First-principles data

alpha-AgGaO2 (R-3m) was studied in r²SCAN, where its E_form equals -1.42 eV atom⁻¹.
ScTi3O6 (R3) was studied in r²SCAN (remark: the magnetic order is undecided), where its net magnetic moment μ equals 0.30 Bohr magnetons per atom.
TcBaO3 (Pm-3m) was studied in r²SCAN, where its highest magnetic moment on any atom equals 1.49 Bohr magnetons, its μ_0M_s equals 0.00 T and its energy change from FM to the most stable non-FM ordering equals -411 meV per magnetic atom.
ScRbO2 (P6_3/mmc) (spin-unpolarized) was studied in r²SCAN, where its calculated electronic band gap equals 4.01 eV.
Within HSE06, CuBaO2I (Cmcm) is found to have a V/N of 24.1 Å3/atom.
Zr9Ni2P4 (P4/mbm) was studied in r²SCAN, where its density equals 6.59 g cm⁻³, its decomposition energy (negative if stable) equals -4 meV per atom, its cohesive energy (E_coh) equals 6.01 eV atom⁻¹ and its N(EF) equals 0.95 per eV per atom.
Within r²SCAN, CrSrSb (P4/nmm) is found to have a net magnetic moment μ of 0.00 Bohr magnetons per atom.
Within r2SCAN+rVV10, MgCaTe2 (I-42d) is found to have a calculated electronic band gap of 3.07 eV.
LuNiPb (P-62m) was studied in r²SCAN, where its density equals 12.34 g cm⁻³, its decomposition energy (negative if stable) equals -5 meV per atom, its cohesive energy (E_coh) equals 4.37 eV atom⁻¹ and its N(EF) equals 0.34 per eV per atom.
Within r²SCAN, alpha-molybdenum monoboride is found to have a V/N of 10.3 Å3/atom. As measured, it has a volume of 10.23 Å³/atom (diffraction).
Within rVV10, cinnabar-type mercury telluride is found to have an E_form of -0.06 eV atom⁻¹. When HgTe (F-43m) is measured, the formation enthalpy is -7.6 kcal/mol (298 K).
Within r2SCAN+U, Sr4Mn3O9 (I4mm) is found to have a V/N of 12.7 Å3/atom.
Within r²SCAN, Mn5Si3-type Y5Si3 is found to have a calculated electronic band gap of 0.00 eV. Experiment gives it a band gap of 0 eV (a metal, no gap).
Within r²SCAN, Ca2AgF7 (P-1) is found to have a density of 3.80 g cm⁻³, a decomposition energy (negative if stable) of 58 meV per atom and a cohesive energy (E_coh) of 4.29 eV atom⁻¹.
Co3MnC (Pm-3m) was studied in PBE, where its E_form equals 0.07 eV atom⁻¹.
Li2Ni3CuGe2 (R3m) was studied in r²SCAN, where its net magnetic moment μ equals 0.00 Bohr magnetons per atom.
Within HSE06, W2InRbO8 (P-3m1) is found to have a calculated electronic band gap of 6.34 eV.
FeSc2Si2 (P4/mbm) was studied in r²SCAN, where its highest magnetic moment on any atom equals 2.36 Bohr magnetons, its μ_0M_s equals 0.00 T, its magnitude of the spin polarization at the Fermi level equals 0.0 % and its energy change from FM to the most stable non-FM ordering equals -35.7 meV per magnetic atom.
Within r2SCAN+U+rVV10, CrNbO4 (chromium niobate) (Cmmm) is found to have a V/N of 10.8 Å3/atom.
Within PBEsol, harmonic, HoAg2Si2 (I4/mmm) is found to have a PBEsol frequency of the lowest zone-center optical mode (imaginary given as negative) of 93 1/cm, an ω_max(Γ) (PBEsol, no NAC) of 496 1/cm, a lowest phonon frequency at cell-doubling q-points (PBEsol, negative if imaginary) of 64 1/cm, a PBEsol frequency of the most unstable phonon mode (negative, or 0 if no mode is unstable) of 0 1/cm, a maximum phonon frequency (PBEsol) of 496 1/cm and a mean vibrational frequency calculated with the PBEsol functional of 182 1/cm.
Within r²SCAN, CsSnF3 (Pnma) is found to have a density of 4.58 g cm⁻³, a decomposition energy (negative if stable) of 10 meV per atom and a cohesive energy (E_coh) of 4.02 eV atom⁻¹.
MnNaSi2O6 (C2/c) was studied in r²SCAN, where its density equals 3.60 g cm⁻³, its decomposition energy (negative if stable) equals -14 meV per atom and its cohesive energy (E_coh) equals 5.72 eV atom⁻¹. Experiment gives it a density of 3.61 g/cm³ (namansilite (pyroxene)).
WF4 (tungsten tetrafluoride) (Fmmm) was studied in r2SCAN+U+rVV10, where its density equals 6.89 g cm⁻³ and its decomposition energy (negative if stable) equals 40 meV per atom.
AlSbSe2S (Pnma) was studied in r2SCAN+rVV10, where its V/N equals 23.2 Å3/atom.